First-principles data

## wurtzite ZnS in P63mc, on the r2SCAN structure
r²SCAN with independent particles and HSE06's gap, at 589 nm results
n: 2.36
birefringence δ: 0.0197
lab value: ZnS (F-43m): refractive index = 2.2653 (at 2000 nm, minimum deviation in a prism); ZnS (wurtzite, P63mc): size of the birefringence = 0.02

## Fe3P in I-4
rVV10 results
lattice constant a: 9.079 Å
lattice constant c: 4.386 Å
lab value: a = 9.11, c = 4.458 Å (D0_e)